First-principles data

Calculations on Ir₃Ru (Pm-3m, #221) with DFT (PBEsol) yield an average DOS within approximately ±0.2 eV of the Fermi level of 0.906 states/eV per atom, an intraband plasma frequency ωp (isotropic average) of 10.09 eV and a product of resistivity and electron mean free path, averaged over directions of 3.918 10⁻¹⁶ Ω m².
With r²SCAN+SOC, we obtain for La₃Sb₂Te (P-3m1, #164) (in the Y₃Sb₂Te lattice) an average DOS within approximately ±0.2 eV of the Fermi level of 0.310 states/eV per atom.
Calculations on ordered In₀.₅Ga₀.₅ (P-6m2, #187) with r²SCAN+SOC yield an average DOS within approximately ±0.2 eV of the Fermi level of 0.429 states/eV per atom and a ⟨vF⟩ of 14.42 10⁵ m/s.
Calculations on NaCl-type zirconium monosulfide with LAK yield an average DOS within approximately ±0.2 eV of the Fermi level of 0.688 states/eV per atom and a ⟨vF⟩ of 7.984 10⁵ m/s.
Calculations on PdAu₂Zn (I-4m2, #119) (in the NiAu₂Zn lattice) with r²SCAN+rVV10 yield an average DOS within approximately ±0.2 eV of the Fermi level of 0.228 states/eV per atom and a ⟨vF⟩ of 11.62 10⁵ m/s.
With OFR2, we obtain for IrRh (P-6m2) an average DOS within approximately ±0.2 eV of the Fermi level of 1.421 states/eV per atom and a ⟨vF⟩ of 4.246 10⁵ m/s.
With DFT (PBEsol), we obtain for nickel disilicide (I4/mcm, #140) an average DOS within approximately ±0.2 eV of the Fermi level of 0.299 states/eV per atom, an intraband plasma frequency ωp (isotropic average) of 5.247 eV, an ωp (basal plane) of 5.539 eV, an ωp ∥ c of 4.610 eV, a product of resistivity and electron mean free path, averaged over directions of 13.11 10⁻¹⁶ Ω m² and a basal-plane ρλ of 12.01 10⁻¹⁶ Ω m². Experiment gives NiSi2 (Fm-3m) a plasma energy of 4.6 eV (Drude fit to optical constants).
Calculations on MnSnS4 (P2/m) with rev-vdW-DF2+SOC yield an average DOS within approximately ±0.2 eV of the Fermi level of 0.151 states/eV per atom, a largest atomic spin magnetic moment of 2.884 μB and a magnitude of the largest atomic orbital magnetic moment of 0.003 μB.
With DFT (PBEsol), we obtain for RuCo₂Si₃ (P4/mmm, #123) an average DOS within approximately ±0.2 eV of the Fermi level of 0.521 states/eV per atom, a Hill shear modulus of 82.34 GPa, a polycrystalline Young's modulus (Hill) of 222.7 GPa, an elastic stiffness constant C11 of 360.9 GPa, an elastic stiffness constant C12 of 222.2 GPa and an elastic stiffness constant C13 of 163.8 GPa.
Calculations on AuCu4 (I4/mmm) with DFT-LDA yield an average DOS within approximately ±0.2 eV of the Fermi level of 0.310 states/eV per atom.
Calculations on TiTaWRh (F-43m, #216) with DFT-LDA (remark: doubtful) yield an average DOS within approximately ±0.2 eV of the Fermi level of 0.380 states/eV per atom.
With DFT (PBEsol), we obtain for AgMn₂GaTe₄ (I-42m, #121) (in the AgZn₂GaTe₄ lattice) an average DOS within approximately ±0.2 eV of the Fermi level of 0.243 states/eV per atom, a spin polarisation near the Fermi level of -16.90 % and a largest atomic spin magnetic moment of 4.220 μB.
Calculations on TiPdCuIn (F-43m, #216) with DFT (PBEsol) yield an average DOS within approximately ±0.2 eV of the Fermi level of 0.506 states/eV per atom, a ⟨vF⟩ of 3.337 10⁵ m/s, a Hill shear modulus of 36.31 GPa, a polycrystalline Young's modulus (Hill) of 100.8 GPa, an elastic stiffness constant C11 of 162.6 GPa and an elastic stiffness constant C12 of 143.8 GPa.
Calculations on Nb3Ru4Cu (I4/mmm) with optB88-vdW yield an average DOS within approximately ±0.2 eV of the Fermi level of 0.403 states/eV per atom.
With WC, we obtain for Pd₂AuCu₃ (P4/mmm, #123) an average DOS within approximately ±0.2 eV of the Fermi level of 0.283 states/eV per atom.
With r²SCAN+D4, we obtain for lanthanum dibromide (R3m, #160) (-1.2% biaxial strain parallel to (0001)) (remark: doubtful: the average over energy may be far from the value at the Fermi level itself, and can even change the other way) an average DOS within approximately ±0.2 eV of the Fermi level of 1.460 states/eV per atom.